Computed values

GGA-PBEsol predicts that iron orthoniobate (Pnc2, no. 30) (remark: not the ground state) has a formation energy of -2.06 eV per atom.
MS-B86bl gives SrIrRh (Imma) a formation energy of -0.14 eV per atom.
r²SCAN predicts that lithium tantalate (P-1, no. 2) has a formation energy of -2.88 eV per atom. Measurements on LiTaO3 (rhombohedral, R3c) find a formation enthalpy of -1416 kJ/mol (powder, 298 K, oxide melt solution calorimetry with thermochemical cycle).
MACE-MPA-0 (machine-learned potential) gives TiMnPb (P63/mmc) a formation energy of 0.13 eV per atom.
DFT-LDA gives CaO (F-43m) a formation energy of -3.11 eV per atom. Experimentally, CaO (Fm-3m) has a formation enthalpy of -3.296 eV/atom (298 K).
MS2 gives alpha-hexacelsian (barium aluminosilicate) (remark: doubtful: it includes the strain energy of another functional's geometry) a formation energy of -3.19 eV per atom. As measured, BaAl2Si2O8 (phase not stated) has a formation enthalpy of -4222.1 kJ/mol (298 K).
MACE-MPA-0 (machine-learned potential) predicts that AsBrCdS2 (C2/m, no. 12) has a formation energy of -0.46 eV per atom.
MACE-MPA-0 (machine-learned potential) gives AlGa3Pd4Y2 (Amm2, no. 38) a formation energy of -0.80 eV per atom.